compound  symmetry  system  lab value  functional  remark  V/N [A^3/atom]
TiN (titanium(III) nitride)  -  -  volume = 9.51 Å³/atom (diffraction)  PW91  -  9.6
C (carbon)  R3̄, No. 148  -  C (Fd-3m): volume = 5.67 Å³/atom (diffraction)  LCBOP (force field)  -  5.8
GaAl₃As₄  Amm2, No. 38  [100] axis strained uniaxially by +1.5%  -  GFN1-xTB (tight binding)  -  22.4
Li₂As₃  C2/m, No. 12  -  -  GGA-PBE  -  22.7
GaSb (gallium(III) antimonide)  -  -  -  r²SCAN  -  28.8
Ga3B2As4Sb  R3m  +2% biaxial strain in the (0001) plane  -  PET-OMAD-S (machine-learned potential)  -  20.4
CsNaNiO₂  C2/m, No. 12  -  -  PBE+U  -  18.5
rock-salt scandium monobismuthide  -  [111] axis strained uniaxially by +0.5%  -  GGA-PBEsol  -  26.2
rock-salt NaF  Fm-3m  +2% biaxial strain in the (111) plane  unstrained NaF (Fm-3m): volume = 12.49 Å³/atom (341 K, diffraction)  GGA-PBE  -  13.3
ZrTiN2  P-6m2  -  -  GGA-PBE  -  11.2
V2O5  Pmmn  +1% uniaxial strain along [100]  unstrained V2O5 (Pmmn): volume = 12.91 Å³/atom (diffraction)  PET-OMAD-S (machine-learned potential)  doubtful: it relaxed to a cell whose proportions differ from the given one's by over 8%  12.9
Mn₂CoPd  P4/mmm, No. 123  -  -  TPSS  -  13.1
HfMo₂N₃  P3̄m1, No. 164  -  -  GGA-PBEsol  -  10.4
Cs₃ScBr₆  Fm3̄m, No. 225  -  -  r²SCAN  -  43.6
B20 MnSi  P213  -  volume = 11.82 Å³/atom (diffraction)  LDA  doubtful  10.9
GeSi₂O₆  C2, No. 5  +1% (100) biaxial strain  -  rigid-ion Morse (force field)  -  14.0
In₂GaS₃  Immm, No. 71  -  -  r²SCAN  -  21.3
AlMoC₂  R3̄m, No. 166  at 9 GPa  -  LDA  -  9.3
TaNb₂WRu₂  P4mm, No. 99  +0.75% (110) biaxial strain  -  GGA-PBEsol  -  15.9
InGa2Al3N6  Cm  -  -  PET-OMat-S (machine-learned potential)  -  11.8
MgZn₅O₆  Cm, No. 8  [001] axis strained uniaxially by +3.6%  -  rigid-ion Morse (force field)  -  11.8
CuPt-ordered InGaP₂  -  +3% (0001) biaxial strain  -  GFN1-xTB (tight binding)  -  25.1
MgCdSn2O4  Pm  at 12 GPa  -  MACE-MPA-0+D3(BJ) (machine-learned potential)  -  14.0
MnTe  R-3m  -  MnTe (P63/mmc): volume = 25.20 Å³/atom (diffraction)  GGA-PBEsol  -  22.7